We ran r²SCAN+rVV10 on Ca3ZnGe2 (No. 62) and found that its density is 3.67 g/cm³, its energy above competing phases is 38 meV/atom, its cohesive energy is 3.38 eV/atom and its states at Fermi level is 0.28 per eV per atom.
We ran r²SCAN on the (111) Ra3In2(PO4)4 surface (No. 14) (remark: perhaps lowered by a distortion) and found that its surface energy is 0.83 J/m².
We ran r²SCAN on the (10-14) ZnScGaO4 surface (No. 160) (remark: may be polar) and found that its surface energy is 1.49 J/m².
When ThRh3B (No. 221) is calculated with r²SCAN, the elongation of the equilibrium shape is 1, the flatness of the equilibrium shape is 1, the share of the equilibrium shape on its main form of face is 37 %, the mean surface energy of the equilibrium shape is 1.967 J/m², the formation energy of a 5 nm particle is -0.691 eV per atom and the sphericity of the equilibrium shape is 0.97.
When Zr5In2C3 (No. 166) is calculated with r²SCAN, the net moment is 0.00 μB per atom.
When the (10-10) Mn5Sn3 surface (No. 193) is calculated with r²SCAN (remark: on the second side of (10−10), next to Mn), the barrier to splitting gaseous H2 in r2SCAN is 0.207 eV, the energy of H2's fragments side by side in r2SCAN is -0.01 eV and the transition-state energy for splitting H2 in r2SCAN is 0.21 eV.
We ran r²SCAN on Ti2W2C3 (No. 12) and found that its volume is 11.2 Å³ per atom.
We ran r²SCAN on Er2UCo2 (No. 15) and found that its volume is 20.2 Å³ per atom.
We ran r²SCAN+rVV10 on Ag2HgGeSe3S (No. 31) and found that its density is 6.24 g/cm³, its energy above competing phases is 14 meV/atom and its cohesive energy is 3.03 eV/atom.
In experiments on CsCu3O2 (P-3m1), the volume is 21.65 Å³/atom (diffraction). When CsCu3O2 (No. 164) is calculated with r²SCAN+rVV10, the volume is 20.1 Å³ per atom.
When the (100) beta-Cu2V2O7 surface (No. 15) is calculated with r²SCAN, the adsorption energy of H by r2SCAN is -1.29 eV.
We ran r²SCAN+U on Sc2V2O7 (No. 12) and found that its density is 3.60 g/cm³ and its energy above competing phases is 18 meV/atom.